DFT results

DFT-PBEsol run on hexagonal Ir3LaGe2 in P6/mmm, no. 191, +1.5% uniaxial deformation along [1-100] finished: volume = 17.6 Å³/atom
revTPSS run on orthorhombic Mo3LiO4 in Cmmm, no. 65, pressurized to 20 GPa finished: volume = 8.9 Å³/atom
PET-MAD-S 1.6+D3(BJ) (machine-learned potential) run on trigonal AlGaInSb3 in P3m1, no. 156, -1% uniaxial deformation along [1-100] finished: volume = 30.4 Å³/atom
DFT (LDA) run on monoclinic Cu7Ni in C2/m, no. 12, (001) in-plane biaxial strain of -1.2% finished: volume = 10.5 Å³/atom
DFT-PBEsol run on orthorhombic W2ThLaB8 in Amm2, no. 38, (001) in-plane biaxial strain of +0.75% finished: volume = 11.3 Å³/atom
DFT-PBEsol run on rhombohedral FeBiLaScO6 in R3, no. 146 finished: volume = 12.8 Å³/atom
DFT-PBEsol run on orthorhombic Si4C3Ge in Amm2, no. 38, +2.4% uniaxial deformation along [010] finished: volume = 12.7 Å³/atom
DFT-PBEsol run on hexagonal Al2PtMn6 in P-62m, no. 189 (remark: doubtful) finished: volume = 11.7 Å³/atom
DFT-r2SCAN run on Hf3Ge3N8 in P-6 finished: volume = 14.6 Å³/atom
DFT-PBE run on tetragonal CdCaO2 in P4/mmm, no. 123 finished: volume = 14.0 Å³/atom
DFT-PBEsol run on cubic SRO, pressurized to 12 GPa (remark: not the ground state; doubtful) finished: volume = 11.3 Å³/atom; vs experiment: SrRuO3 (Pnma) at ambient pressure: volume 12.08 Å³/atom (diffraction)
EAM (force field) run on tetragonal AgZr2 in I4/mmm, no. 139 (remark: doubtful: it relaxed to a cell whose proportions differ from the given one's by over 8%) finished: volume = 21.4 Å³/atom; vs experiment: volume 21.08 Å³/atom (diffraction)
DFT-PBE run on fluorite-type platinum dialuminide finished: volume = 17.5 Å³/atom; vs experiment: volume 17.20 Å³/atom (diffraction)
SevenNet-l3i5 (machine-learned potential) run on monoclinic Ge8S3Se2Te3 in C2/m, no. 12, pressurized to 3 GPa finished: volume = 22.1 Å³/atom
MACE-MPA-0 (machine-learned potential) run on ScAlO3 in R3c finished: volume = 10.0 Å³/atom; vs experiment: ScAlO3 (Pnma): volume 9.30 Å³/atom (283 K, diffraction)
DFT-PBEsol run on CaIrO3-type magnesium metagermanate finished: volume = 9.2 Å³/atom; vs experiment: MgGeO3 (C2/c): volume 10.88 Å³/atom (293 K, diffraction)
SevenNet-0 (machine-learned potential) run on monoclinic MoWO6 in P21, no. 4, (001) in-plane biaxial strain of +2% finished: volume = 15.0 Å³/atom
DFT-PBE run on rock-salt titanium carbide in Fm-3m, no. 225 finished: volume = 10.2 Å³/atom; vs experiment: volume 10.13 Å³/atom (diffraction)
DFT-r2SCAN run on trigonal TaZrN2 in P-3m1, no. 164 finished: volume = 11.6 Å³/atom
PET-OMAD-S (machine-learned potential) run on orthorhombic Cd5Pt5Sr2 in Amm2, no. 38 finished: volume = 20.5 Å³/atom
rigid-ion Morse (force field) run on cubic barium zirconate finished: volume = 14.8 Å³/atom; vs experiment: volume 14.73 Å³/atom (diffraction)
DFT-r2SCAN run on orthorhombic Al3GaN4 in Pmm2, no. 25 finished: volume = 10.7 Å³/atom
WC run on cubic PtCo in Pm-3m, no. 221 finished: volume = 13.2 Å³/atom; vs experiment: PtCo (P4/mmm): volume 13.34 Å³/atom (diffraction)
PET-OMat-S (machine-learned potential) run on tetragonal PbAs2Sb2O9 in I4/mmm, no. 139, pressurized to 5 GPa finished: volume = 14.8 Å³/atom